We ran DFT-PBE on BaCrS2 in P4/nmm and found that its volume is 24.4 Å3/atom.
We ran PBE+D3(BJ) on Mo3ReS8 in P-6m2 (+1.5% biaxial strain in the (0001) plane) and found that its magnetization M is 0.04 Bohr magnetons per atom.
When ordered AgCl$_{0.5}$Br$_{0.5}$ in P3m1 is calculated with optB88-vdW, the formation energy per atom is -0.57 eV/atom.
When Nb$_{3}$ZrC$_{2}$N$_{2}$ in P$\bar{3}$m1 (P-3m1 order with 12% unlike pairs) is calculated with SevenNet-l3i5 (machine-learned potential), the volume is 11.6 Å3/atom.
We ran rSCAN on Ag$_{2}$GeS$_{3}$ in Cmc2$_{1}$ and found that its volume is 22.3 Å3/atom. In the lab, it shows a volume of 22.06 Å³/atom (diffraction).
When ZrSi$_{7}$C$_{8}$ in P3m1 is calculated with HSE06@PBE, the calculated VBM–CBM gap is 1.84 eV.
When InAg$_{2}$ in Cm (+2.4% biaxial strain in the (001) plane) is calculated with DFT (r2SCAN), the density of states N(E) averaged over approximately E$_{F}$ ± 0.2 eV is 0.234 states/eV per atom, the E$_{strain}$ is 7.735 meV atom⁻¹ and the average in-plane normal stress (+ tensile, − compressive) is 2.503 GPa.
We ran DFT-PBEsol on ordered In$_{0.5}$Ga$_{0.25}$Al$_{0.25}$Sb in R3m (+3% biaxial strain in the (0001) plane, other dimensions held) and found that its mean NN distance is 2.747 Å, its minimum first-shell distance around In is 2.838 Å and its distance from indium to the furthest atom in its first coordination sphere is 2.858 Å.
We ran DFT-PBE on ordered Ta$_{0.5}$Nb$_{0.5}$MoP$_{2}$ in Imm2 and found that its a-axis length is 3.279 Å, its b lattice parameter is 13.07 Å, its lattice constant c is 5.680 Å, its ρ$_{calc}$ is 8.041 g cm⁻³, its mean NN distance is 2.485 Å and its minimum first-shell distance around Mo is 2.470 Å.
We ran DFT-PBEsol on magnesium titanate (MgTiO$_{3}$) in P4mm and found that its calculated VBM–CBM gap is 2.90 eV. In the lab, MgTiO3 (R-3) shows a band gap of 3.7 eV (298 K).
When NbPb$_{2}$ScO$_{6}$ in Pmm2 (-0.8% uniaxial strain along [010]) is calculated with TPSS, the calculated VBM–CBM gap is 2.40 eV. Experimentally, unstrained NbPb2ScO6 (alloy, Pm-3m) has a band gap of 3.2 eV (optical absorption edge).
We ran rev-vdW-DF2 on PtWS$_{4}$ in P$\bar{6}$m2 (at 1.5 GPa) and found that its density of states N(E) averaged over approximately E$_{F}$ ± 0.2 eV is 0.546 states/eV per atom.